RuNi7Ge4 (P-3m1); PBEsol; N(E) within ~0.4 eV of E_F: 0.581 states/eV per atom
Cs3MoO3H3 (R3), uniaxially strained by +2% along [1-100]; WC (remark: doubtful: the cell's symmetry or starting geometry may have kept it from a lower structure); average electron effective mass: 1.03 m_e
Au3Cu (Pmmn), biaxial ε_∥ = +0.8%, (001) plane; PBEsol; atomic volume: 16 Å³/atom [lab value: unstrained Au3Cu (Pm-3m): volume = 15.58 Å³/atom (diffraction)]
Sb2Ga2S5Se (C2); r2SCAN (remark: doubtful); reciprocal of the direction-averaged inverse hole effective mass: 1.084 m_e; transverse sound velocity v_t of the polycrystalline aggregate: 1.693 km/s; elastic-constant Debye temperature T_D: 189.8 K
Ru4SiGe (Pmc21); MACE-MPA-0 (machine-learned potential); bulk modulus B: 294 GPa
Ba2Sr2Zn (I4/mmm), uniaxially strained by +0.75% along [100]; PBEsol; N(E) within ~0.2 eV of E_F: 1.158 states/eV per atom; energy difference ΔE with respect to the unstrained lattice: 0.118 meV per atom; uniaxial stress σ (positive in tension): 0.196 GPa
Co3Ga (Fm-3m); r2SCAN+SOC; net spin moment: 1.2 Bohr magnetons per atom
Sc2GaAl3 (R-3m); HSE06; calculated bandgap energy: 0.0 eV
MnPd3Zn4 (P4/mmm); PBEsol; cell parameter a: 3.053 Å; cell parameter along the c axis: 11.61 Å; mass density: 9.751 g/cm3; average nearest-neighbor distance: 2.596 Å; shortest Mn nearest-neighbour distance: 2.574 Å; longest Mn–X distance (X = first-shell neighbor): 3.053 Å
BaAl2Sn2O8 (P-3); r2SCAN; Hill-averaged shear modulus G_H: 24.12 GPa; aggregate Young's modulus Y (VRH): 65.52 GPa; second-order elastic constant C11: 120.8 GPa; second-order elastic constant C12: 67.52 GPa; second-order elastic constant C13: 53.98 GPa
lead orthogermanate (Pnma); PBEsol; reciprocal of the direction-averaged inverse hole effective mass: 1.320 m_e
Pd2Ge3 (P63/mmc); PET-OMAD-S (machine-learned potential); bulk modulus B: 117 GPa
Hf2CrMn3 (R-3m), biaxial ε_∥ = +2.4%, (10-10) plane; PBEsol; atomic volume: 14 Å³/atom
WP4 (C2/c); PBEsol; wavenumber of the lowest-lying optical phonon at the Brillouin zone centre (negative if imaginary): 122.3 cm⁻¹
Ni2AgCuAl6 (P3m1), under +4.5% shear between [0001] and [11-20]; PBEsol; N(E) within ~0.2 eV of E_F: 0.213 states/eV per atom; energy difference ΔE with respect to the unstrained lattice: 6.913 meV per atom; τ_shear: 3.411 GPa
Sc2TeSe (Cm); r2SCAN; N(E) within ~0.4 eV of E_F: 0.638 states/eV per atom; relative energy taking the R3m atomic ordering with 40% unlike-species pairs as zero: 83.64 meV per atom